crystal; symmetry; case; functional; theoretical min. direct gap [eV]; measured
Pb4SSeTe2; Pmm2, orthorhombic; -0.8% biaxial strain in the (010) plane; DFT-PBE; 0.405; -
Hf2Se8SiZr; Cm, monoclinic; -; HSE06@PBE; 1.210; -
InN2Sc; P3m1, trigonal; on the lattice of InAlN2; hybrid DFT (HSE06); 3.023; -
cubic zirconium(IV) oxide; Fm-3m, cubic; at 4 GPa; HSE06@PBE; 5.659; ZrO2 (monoclinic, P21/c) at ambient pressure: smallest direct gap 5.3 eV (electron energy loss spectroscopy)
cadmium pyrovanadate; C2/m, monoclinic; -; GW (G₀W₀@PBE); 4.538; -
GeO6Si2; C2, monoclinic; +1.2% uniaxial strain along [001]; DFT (LDA); 4.723; -
rock-salt boron nitride; -; -; GW (G₀W₀@PBE); 6.830; BN (hexagonal (h-BN), P63/mmc): smallest direct gap 6.4 eV (film, 300 K, photocurrent spectroscopy)
GaAl2P2As; Cm; -; DFT (LDA); 1.477; -
PtS4Sn; P2/m, monoclinic; at 2 GPa; HSE06@PBE; 1.237; -
anatase titanium(IV) oxide; I41/amd, tetragonal; -0.5% biaxial strain in the (110) plane; RPBE; 2.352; unstrained TiO2 (anatase, I41/amd): smallest direct gap 3.5 eV
AlAs6Ga5; R3, rhombohedral; +1.2% biaxial strain in the (0001) plane; DFT-PBEsol; 0.457; -
AlB3N4; P-43m, cubic; -; GW (G₀W₀@PBEsol); 5.117; -
hafnium zirconate; Cmmm, orthorhombic; -; HSE06@PBE; 5.668; -
GaO3Sc; Pnma, orthorhombic; -0.75% uniaxial strain along [001]; r2SCANh; 5.713; -
titanium orthosilicate; Pmma, orthorhombic; -; hybrid DFT (HSE06); 4.948; -
Li2Nb2O7Sr; Cmcm, orthorhombic; -1% uniaxial strain along [010]; DFT-PBEsol; 1.785; -
wurtzite gallium(III) antimonide; P63mc, hexagonal; -; DFT (r2SCAN); 0.417; GaSb (P63mc): band gap 0.84 eV (nanostructure, monochromated valence EELS onset)
Li2NbO6Ta; Fm-3m, cubic; -; RPBE; 2.004; -
chalcopyrite MgSiP2; I-42d; -; RPBE; 1.355; band gap 2.34 eV (chalcopyrite, UV-vis-NIR transmittance)
trigonal elemental selenium; P3121, trigonal; -; DFT-PBE; 1.144; smallest direct gap 1.95 eV (at an unstated temperature)
As4Mg4RbY; P2/m, monoclinic; -; r2SCAN0; 2.445; -
wurtzite AlP; P63mc; on the lattice of GaP; DFT-PBEsol; 2.328; unstrained AlP (zincblende, F-43m): smallest direct gap 3.58 eV (300 K)
TiWO5; Cc; +2.4% biaxial strain in the (100) plane; DFT-PBE; 2.417; -
β-bismuth(I) iodide; -; +1.2% biaxial strain in the (100) plane; PBE+D3(BJ); 0.446; BiI (C2/m): band gap 0.12 eV (at 316 K, by angle-resolved photoemission, on a single crystal)
ClHLi2; R-3m, rhombohedral; +3% uniaxial strain along [1-100]; GW (G₀W₀@PBEsol); 5.931; -
Si11GeN16; P1; +2% uniaxial strain along [001]; HSE06@PBE; 5.857; -
CaCo2O6Zr; R32, rhombohedral; at 4.5 GPa; DFT-PBEsol; 0.329; -
GeSi2; I-4m2, tetragonal; +2% uniaxial strain along [001]; HSE06@PBE; 1.337; -
CdS2Zn; P3m1, trigonal; -0.75% uniaxial strain along [1-100]; WC; 1.122; -
AsGa2P; Cm, monoclinic; -; DFT (LDA); 0.781; GaP0.5As0.5 (alloy, F-43m): smallest direct gap 2.04 eV (polycrystal, 1e+17 carriers per cm³, 300 K, electroreflectance)
cubic CsSnBr3; Pm-3m; -1% uniaxial strain along [110]; WC; 0.537; -
HgS2Zn; P-4m2, tetragonal; +1.5% uniaxial strain along [100], other dimensions held; hybrid DFT (HSE06); 1.577; -